Simulation summary

With DFT (r2SCAN), we obtain for Fe5Al6 (Immm) a volume of 13.3 Å³ per atom.

With DFT (r2SCAN), we obtain for Ba8In6O17 (C2/m, No. 12) a volume of 17.7 Å³ per atom.

With r²SCAN+U, we obtain for Na2SrMnV2O8 (P2_1/c, No. 14) a volume of 13.1 Å³ per atom. In experiments on it, the volume is 13.29 Å³/atom (293 K, diffraction).

With DFT (r2SCAN), we obtain for HfZrN (Pmn2_1, No. 31) a volume of 15.7 Å³ per atom.

Calculations on Li2Si2O5 (Ccc2, No. 37) with DFT (r2SCAN) yield a volume of 11.3 Å³ per atom. Measurements on it find a volume of 11.23 Å³/atom (293 K, diffraction).

Calculations on TlBa7(O2)8 (Fmm2) with PBE0 yield a volume of 16.9 Å³ per atom.

Calculations on Ba4Mg (I4/mmm, No. 139) with DFT (r2SCAN) yield a volume of 57.8 Å³ per atom.

Calculations on La2HfSe5 (Pnma, No. 62) with r²SCANh yield a volume of 25.0 Å³ per atom.

Calculations on Mn2Co (I4/mmm) with DFT (r2SCAN) yield a volume of 12.6 Å³ per atom.

Calculations on Ni4Pb3Si (P2_1/m, No. 11) with DFT (r2SCAN) yield a volume of 17.2 Å³ per atom.

With DFT (r2SCAN), we obtain for Zr2Ni3Ga5 (Ibam, No. 72) a volume of 15.1 Å³ per atom.

Calculations on CaAl4 (I4/mmm, No. 139) with r²SCAN+rVV10 yield a volume of 20.9 Å³ per atom.